First-principles data

PBEsol+DMFT predicts that Cu2Sb-type MnAlGe (P4/nmm) (-1% uniaxial strain along [001]) has a computed band gap E<sub>g</sub> of 0.0 eV. Experimentally, unstrained MnAlGe (P4/nmm) has a band gap of 0 eV (metallic, no gap).
HSE12s predicts that Cr<sub>2</sub>Pd (No. 129) (under an applied pressure of 2 GPa) has a computed band gap E<sub>g</sub> of 0.0 eV.